{"compound": "tetragonal Ag4CuAu3Sb4", "space_group": "I-42m, No. 121", "method": "MS-B86bl", "remark": "doubtful: it includes the strain energy of another functional's geometry", "ΔHf [eV atom⁻¹]": -0.01}
{"compound": "triclinic RbGaBrCl2", "space_group": "P1, No. 1", "method": "PET-OMat-S (machine-learned potential)", "volume per atom [Å3/atom]": 37.3}
{"compound": "rhombohedral PtPd2Si4", "space_group": "R-3m, No. 166", "system": "P = 3 GPa", "method": "DFT (PBEsol)", "theoretical Eg [eV]": 0.00}
{"compound": "hexagonal In2Sb", "space_group": "P63/mmc, No. 194", "method": "MACE-MPA-0 (machine-learned potential)", "remark": "without LO-TO splitting", "ω_max(Γ) [cm^-1]": 97}
{"compound": "trigonal RhPt2Al2", "space_group": "P-3m1, No. 164", "method": "AM05", "volume per atom [Å3/atom]": 14.9}
{"compound": "tetragonal Hf4PdCu", "space_group": "P4/mmm, No. 123", "method": "TM", "DOS near EF (about ±0.2 eV) [states/eV per atom]": 0.609}
{"compound": "rhombohedral graphite (C)", "space_group": "R-3m, No. 166", "system": "(0001) in-plane biaxial strain of -1.6%", "method": "rev-vdW-DF2", "theoretical Eg [eV]": 0.00, "experimental value": "unstrained C (diamond, Fd-3m): band gap 5.45 eV (298 K)"}
{"compound": "cubic Rh2ZnAl", "space_group": "Fm-3m, No. 225", "method": "DFT (PBEsol)", "volume per atom [Å3/atom]": 13.1}
{"compound": "BAl2P2Sb", "space_group": "P3m1", "method": "HSE06 hybrid DFT", "theoretical minimum direct band gap [eV]": 2.235}
{"compound": "trigonal Al3As2Sb", "space_group": "P3m1, No. 156", "system": "P = 1 GPa", "method": "DFT (PBEsol)", "remark": "without LO-TO splitting", "ω_max(Γ) [cm^-1]": 379}
{"compound": "FeS", "space_group": "P63/mmc", "method": "r2SCAN meta-GGA", "volume per atom [Å3/atom]": 12.2, "experimental value": "FeS (P-62c): volume 15.10 Å³/atom (diffraction)"}
{"compound": "LaPd2Au", "space_group": "R-3m", "method": "DFT (PBEsol)", "volume per atom [Å3/atom]": 20.6}
{"compound": "hexagonal AuF3", "space_group": "P6322, No. 182", "method": "HSE06 hybrid DFT", "theoretical Eg [eV]": 0.00}
{"compound": "tetragonal InGa2Al2As5", "space_group": "I-4m2, No. 119", "system": "+3% axial strain in the [110] direction", "method": "SevenNet-0 (machine-learned potential)", "lowest ω_opt(Γ) (< 0 if imaginary) [cm^-1]": 49.84}
{"compound": "tetragonal ScMn2Si2", "space_group": "I4/mmm, No. 139", "system": "fixed DyMn2Si2 cell", "method": "HSE06 hybrid DFT", "theoretical Eg [eV]": 0.00}
{"compound": "SrPbCl4", "space_group": "R-3m", "system": "1 + 1 superlattice", "method": "DFT-LDA", "B0 [GPa]": 49}